First-principles data

| crystal | space group | system | method | volume [Å³/atom] | lab value |
|---|---|---|---|---|---|
| YPt2Ga2 | I4/mmm | -4.5% biaxial strain in the (110) plane | PET-OMAD-S (machine-learned potential) | 17.8 | - |
| IrCoAl2 | #225 | - | PBEsol | 12.4 | - |
| ZrTa3C4 | C2/m | -0.5% biaxial strain in the (001) plane | PBEsol | 11.3 | - |
| HfSnGe3SiN8 | Pm | - | optB88-vdW | 13.6 | - |
| BN | Fmm2 | -2.4% biaxial strain in the (010) plane | rev-vdW-DF2 | 8.5 | unstrained BN (F-43m): volume 5.91 Å³/atom (diffraction) |
| corundum-type Mg4Ta2O9 | - | biaxial ε_∥ = -1.5%, (11-20) plane | r²SCAN | 10.5 | unstrained Mg4Ta2O9 (P-3c1): volume 10.82 Å³/atom (diffraction) |
| hexagonal-diamond Ge | P63/mmc | -0.75% biaxial strain in the (0001) plane | Tersoff (force field) | 22.4 | unstrained Ge (Fd-3m): volume 22.63 Å³/atom (diffraction) |
| ordered ZnS0.5Te0.5 | #160 | uniaxial strain ∥ [0001]: +1.5% | r²SCAN | 23.9 | - |